First-principles data

Within SevenNet-l3i5 (machine-learned potential), diamond-cubic Ge (Fd-3m) is found to have an average volume per atom of 23.8 Å3/atom. Measurements on Ge (Fd-3m) find a volume of 22.64 Å³/atom (298 K, diffraction).